DFT results

We ran r²SCAN on TaRhO4 [Imma] and found that its V/N is 11 Å^3/atom.
We ran r²SCAN+rVV10 on Nb3RbO2N4 [Immm] and found that its V/N is 15 Å^3/atom.
When RbGaH2 [Cmcm] is calculated with r²SCAN, the V/N is 20 Å^3/atom. Experiment gives RbGaH2 (Pnma) a volume of 19.94 Å³/atom (298 K, diffraction).
We ran r²SCAN+rVV10 on MoI2Cl [Amm2] and found that its V/N is 33 Å^3/atom.
When Ca4Ni3Ge12 [P4mm] is calculated with r²SCAN, the V/N is 19 Å^3/atom.
We ran r²SCAN+rVV10 on La3TiSb5 [P63/mcm] and found that its V/N is 28 Å^3/atom.
When RbSrCl3 [Pnma] is calculated with r²SCAN+rVV10, the V/N is 30 Å^3/atom.
When LuTlSe2 [R-3m] is calculated with rev-vdW-DF2, the V/N is 28 Å^3/atom.
When AcCuLaO4 [I4mm] is calculated with r²SCAN+rVV10, the V/N is 14 Å^3/atom.
When VScMgO4 [Imma] is calculated with r²SCAN, the V/N is 11 Å^3/atom.
We ran PBE on Ga5Rh9 [C2/m] and found that its V/N is 14 Å^3/atom.
We ran r²SCAN on PtSrSi3 [Cmmm] and found that its V/N is 20 Å^3/atom.
We ran r²SCAN on Ni3Ta [I4/mmm] and found that its V/N is 12 Å^3/atom. Experiment gives Ni3Ta (Pmmn) a volume of 12.34 Å³/atom (diffraction).
We ran r²SCAN+U on RuFeBr3Cl3 [P3] and found that its V/N is 27 Å^3/atom.
We ran r²SCAN+D3 on Sr2ZrTiSe6 [P21/m] and found that its V/N is 25 Å^3/atom.
When Sr3CoC3N3 [P63/m] is calculated with r²SCAN, the V/N is 18 Å^3/atom.
When Co3SrO6 [C2/m] is calculated with r²SCAN, the V/N is 12 Å^3/atom.
When HgKF3 [P4/mmm] is calculated with r²SCAN, the V/N is 17 Å^3/atom. Experiment gives HgKF3 (Cmmm) a volume of 17.15 Å³/atom (diffraction).
When Ti7AlH2 [P4/mmm] is calculated with r²SCAN, the V/N is 14 Å^3/atom.
When CoNiK2Cl6 [P4/mmm] is calculated with r²SCAN+U+rVV10, the V/N is 22 Å^3/atom.
When Sr5B3O9Cl [C2221] is calculated with r²SCAN, the V/N is 15 Å^3/atom. When Sr5B3O9Cl (C2221) is measured, the volume is 14.64 Å³/atom (diffraction).
When As3PTeS4 [P-1] is calculated with r²SCAN+rVV10, the V/N is 27 Å^3/atom.
We ran r²SCAN on WMnCuS4 [P-42c] and found that its V/N is 24 Å^3/atom.
We ran r²SCAN on CaCu3Ni4O12 [Im-3] and found that its V/N is 9 Å^3/atom.
When FeBiSr2O6 [P21/c] is calculated with r²SCAN+U, the V/N is 13 Å^3/atom.
We ran r²SCAN+rVV10 on Tl4CsI5 [P4/mmm] and found that its V/N is 38 Å^3/atom.
We ran PBE on Ir2NpSi2 [I4/mmm] and found that its V/N is 17 Å^3/atom.
We ran r²SCAN+rVV10 on TaAu3Se4 [P-43m] and found that its V/N is 27 Å^3/atom.
When HgCsPO4 [C2] is calculated with r²SCAN+rVV10, the V/N is 19 Å^3/atom.
We ran rev-vdW-DF2 on SiBr2F2 [Fdd2] and found that its V/N is 26 Å^3/atom.
We ran PBE on Cu2Os6La6Br3 [P3m1] and found that its V/N is 27 Å^3/atom.
When Ni2ErB2 [C2/c] is calculated with PBE, the V/N is 12 Å^3/atom.